First-principles data

Crystal & Space group & Method & Cell volume per atom [Å³/atom] & observed \\
\hline
Cs2AgCuBr6 & I4/mmm & SG4 & 30.7 & - \\
Nb$_5$C$_2$ & C2/c & GGA-PBEsol & 14.4 & - \\
SnPtSe & Pca2$_1$ & HSE06 & 20.7 & - \\
PdS & P42/mmc & r2SCAN+rVV10 & 18.6 & PdS (P42/m): volume 17.08 Å³/atom (diffraction) \\
NbW2SSe5 & Cm & GFN1-xTB (tight binding) & 17.9 & - \\
AgCdInSe3 & Cm & GGA-PBEsol & 27.6 & - \\
Ni$_5$Ti & Cmmm & SevenNet-l3i5 (machine-learned potential) & 11.4 & - \\
Ru$_5$CoTiTa & Pm & r²SCAN & 13.9 & - \\
Ir3Rh & Pm-3m & r²SCAN & 14.1 & - \\
niobium tin carbide (Nb$_2$SnC) & Cmcm & r²SCAN & 15.9 & - \\
Ga$_3$Ni$_2$Co & P4/mmm & SevenNet-0 (machine-learned potential) & 12.2 & - \\
Y$_2$NO & R$\bar{3}$m & SevenNet-0 (machine-learned potential) & 14.5 & - \\